Computed values

PbOsF6 (space group R-3, no. 148) was studied in r2SCAN meta-GGA, where its mean atomic volume equals 13.3 A^3/atom.

Within r2SCAN meta-GGA, TiNi4Pt5 (space group P4/mmm, no. 123) is found to have a calculated electronic band gap of 0.00 eV.

D03 Ni3Sn (at a pressure of 8 GPa) was studied in r2SCAN meta-GGA, where its electronic density of states near the Fermi level (within about 0.2 eV) equals 0.636 states/eV per atom and its Fermi-surface average of v_F equals 5.088 10⁵ m/s.

Within PET-OMat-S (machine-learned potential), Co4LiIn3 (space group P4/mmm) is found to have a VRH shear modulus G of 36.64 GPa, a VRH-averaged elastic modulus E of 98.56 GPa, a single-crystal elastic constant C11 of 119.2 GPa, a single-crystal elastic constant C12 of 102.7 GPa, a single-crystal elastic constant C13 of 86.45 GPa and a single-crystal elastic constant C33 of 169.4 GPa.

RbBeP (space group P63/mmc, no. 194) was studied in PBEsol+D3, where its E_form equals -0.40 eV atom⁻¹.

Within DFT-LDA, Mn2AlAu (space group P4/mmm, no. 123) is found to have an E_form of 0.01 eV atom⁻¹.

Fe2Pd3Ni3 (space group Pm) (+0.75% biaxial strain in the (001) plane) was studied in EAM (force field), where its mean atomic volume equals 12.9 A^3/atom.

CuAgAl2Te4 (space group P1, no. 1) (+2% (001) biaxial strain) was studied in DFT (PBEsol) (remark: doubtful: the gap is so narrow that the bands may be crossed or inverted), where its calculated electronic band gap equals 0.05 eV.

CsNiS2 (space group Immm, no. 71) was studied in PET-OMat-S (machine-learned potential), where its E_form equals -0.64 eV atom⁻¹.

Within vdW-DF-cx, MgIn2 (space group I4/mmm, no. 139) (+1.5% [110] uniaxial strain) is found to have a mean atomic volume of 24.2 A^3/atom.

Within DFT (PBEsol), Zr4MoN4 (space group I4/m) is found to have a mean atomic volume of 12.5 A^3/atom.

Pb3ZnSTe3 (space group R3m, no. 160) was studied in PET-OMat-S (machine-learned potential), where its VRH shear modulus G equals 4.02 GPa, its VRH-averaged elastic modulus E equals 11.40 GPa, its single-crystal elastic constant C11 equals 28.35 GPa, its single-crystal elastic constant C12 equals 15.82 GPa, its single-crystal elastic constant C13 equals 20.78 GPa and its single-crystal elastic constant C33 equals 52.58 GPa.

In2B2P3As (space group P3m1, no. 156) was studied in SCAN, where its electronic density of states near the Fermi level (within about 0.2 eV) equals 0.277 states/eV per atom.

Within DSH, HAlSO5 (space group C2/c, no. 15) is found to have a calculated electronic band gap of 10.80 eV.

Within r2SCANh, CsAg2AuS2 (space group C2/c, no. 15) is found to have a calculated direct band gap of 2.818 eV.

BaBiO3 (space group Pm-3m, no. 221) was studied in LAK, where its mean atomic volume equals 17.2 A^3/atom. When BaBiO3 (C2/m) is measured, the volume is 16.51 Å³/atom (diffraction).

Within r2SCAN meta-GGA, ZnBiNO (space group P4/nmm, no. 129) (at a pressure of 12 GPa) is found to have a lattice parameter along the a axis of 3.623 angstrom, a cell parameter along the c axis of 7.685 angstrom, a density of 10.02 g/cm^3, a mean NN distance of 2.170 angstrom and a mean distance between the zinc site and the 4 closest atoms of 2.104 angstrom.

Within r2SCAN meta-GGA, MgLaPtIn3 (space group Pmma, no. 51) (-4.5% biaxial strain in (001), no Poisson relaxation) is found to have a mean NN distance of 2.744 angstrom, a minimum first-shell distance around Mg of 2.536 angstrom and a longest center-to-vertex distance in the Mg coordination polyhedron of 2.536 angstrom.

Within SevenNet-l3i5 (machine-learned potential), BaRu2Ga5 (space group Immm, no. 71) (remark: doubtful: it relaxed to a cell whose proportions differ from the given one's by over 8%; without LO-TO splitting) is found to have a top zone-centre optical mode of 264 cm^-1.

Within r2SCAN meta-GGA, Ga3BP4 (space group I-42m) (I-42m order) is found to have a calculated electronic band gap of 1.46 eV.

Na2ScBiSe2S2 (space group P2/m, no. 10) (+1.5% biaxial strain in (001), no Poisson relaxation) was studied in r2SCAN meta-GGA, where its lowest photon energy hν with α ≥ 10 μm⁻¹ equals 2.635 eV, its optical reflectance for 589 nm light equals 27.67 %, its index of refraction n for 589 nm light equals 3.220, its k (589 nm) equals 0.001, its index of refraction n for 193 nm light equals 0.808 and its k (193 nm) equals 1.448.

Within HSE03, Sc5Co4In (space group P4/mmm, no. 123) is found to have a calculated electronic band gap of 0.00 eV.

AuCuIn2Pb4 (space group P3m1, no. 156) was studied in r2SCAN meta-GGA, where its density equals 10.13 g/cm^3, its mean NN distance equals 2.843 angstrom, its lattice parameter along the a axis equals 4.682 angstrom, its cell parameter along the c axis equals 11.38 angstrom and its mean distance between the Pb site and its first-shell neighbors equals 3.045 angstrom.

Within HSE06 hybrid DFT, Sn2Se3Te (space group R3m) is found to have a calculated electronic band gap of 0.00 eV.